Computed values

K2SCl6 (C2/m) by DFT-PBEsol → Debye temperature from elastic constants 212.5 K
monoclinic CdHg<sub>2</sub>S<sub>4</sub>Zn (#8) by Stillinger-Weber (force field) → Debye temperature from elastic constants 240.4 K
tetragonal Au<sub>2</sub>SrZr (#123) by DFT-PBEsol → Debye temperature from elastic constants 186.6 K
MoP (P-6m2) by DFT-PBEsol → Debye temperature from elastic constants 604.0 K [lab value: Debye temperature = 573 K (hexagonal WC-type, single crystal, calorimetric, specific heat)]
LiTaO2 (P63/mmc) by DFT-PBEsol → Debye temperature from elastic constants 538.6 K
rhombohedral Lu<sub>2</sub>SeSn (#166) by DFT-r2SCAN → Debye temperature from elastic constants 226.1 K
tetragonal As<sub>4</sub>Mg<sub>2</sub>SiSn (#82) by BEEF-vdW → Debye temperature from elastic constants 285.5 K
orthorhombic Nb<sub>5</sub>Ni (#65) by DFT-PBEsol → Debye temperature from elastic constants 337.8 K
monoclinic C<sub>2</sub>NbTi<sub>2</sub> (#15) by DFT-PBEsol → Debye temperature from elastic constants 676.1 K
HfTiWPd (P4mm) by DFT-PBEsol → Debye temperature from elastic constants 295.3 K
monoclinic Ba<sub>2</sub>NbO<sub>7</sub>Ta (#8) by MACE-MPA-0+D3(BJ) (machine-learned potential) → Debye temperature from elastic constants 235.9 K
monoclinic As<sub>3</sub>B<sub>3</sub>GaSb (#8) by PET-OMat-S (machine-learned potential) → Debye temperature from elastic constants 430.2 K
MgScIrRh (F-43m) by DFT-PBEsol → Debye temperature from elastic constants 363.4 K
rhombohedral As<sub>2</sub>HfRh<sub>2</sub>Zr (#160) by DFT-PBEsol → Debye temperature from elastic constants 325.3 K
TaVNb2W2C6 (Amm2) by MACE-MPA-0 (machine-learned potential) → Debye temperature from elastic constants 577.5 K
monoclinic Br<sub>6</sub>SbTl (#12) by DFT-r2SCAN → Debye temperature from elastic constants 87.89 K